Task: estimate the GGA-PBEsol result for CoNi4Si10 (cobalt nickel silicide) (Immm, #71).
Answer: mean atomic volume 12.8 Å3/atom

Q: What does PET-MAD-S 1.6 (machine-learned potential) give for Li2AgSb (lithium silver antimonide) (Cmcm, #63) (+2.4% (001) biaxial strain)?
A: The mean atomic volume is 21.4 Å3/atom.
In experiments on unstrained Li2AgSb (F-43m), the volume is 17.83 Å³/atom (diffraction).

Q: What does r²SCAN give for Zr8Mo4CN3 (P-3m1) (at 4 GPa)?
A: The mean atomic volume is 15.7 Å3/atom.

Task: estimate the LDA result for Mg5S3SeTe (Imm2, #44).
Answer: mean atomic volume 25.0 Å3/atom

Q: What does r2SCAN+D3(BJ) give for trigonal Te (P3221)?
A: The mean atomic volume is 34.2 Å3/atom.
Experiment gives it a volume of 34.00 Å³/atom (diffraction).

Q: What does revTPSS give for WMo2C3 (tungsten molybdenum carbide) (P-6m2, #187)?
A: The mean atomic volume is 10.3 Å3/atom.

Task: estimate the GGA-PBE result for BaCrO2 (barium chromium oxide) (P4/mmm, #123).
Answer: mean atomic volume 15.6 Å3/atom

Task: estimate the GGA-PBEsol result for L12 TiZn3.
Answer: mean atomic volume 14.4 Å3/atom
In the lab, it shows a volume of 15.20 Å³/atom (diffraction).

Task: estimate the r²SCAN result for KSrCO3F (P-6m2, #187) (+1.5% [0001] uniaxial strain).
Answer: mean atomic volume 16.2 Å3/atom
Measurements on unstrained KSrCO3F (P-6m2) find a volume of 16.07 Å³/atom (293 K, diffraction).

Q: What does r²SCAN give for CdSiNSb (P3m1, #156) (at a pressure of 1 GPa)?
A: The mean atomic volume is 20.9 Å3/atom.

Task: estimate the PBE+U result for Ba3ZnCrO6 (barium zinc chromium oxide) (R-3c, #167).
Answer: mean atomic volume 15.4 Å3/atom

Q: What does r2SCAN+rVV10 give for PbCdI4 (lead cadmium iodide) (P3m1, #156)?
A: The mean atomic volume is 38.8 Å3/atom.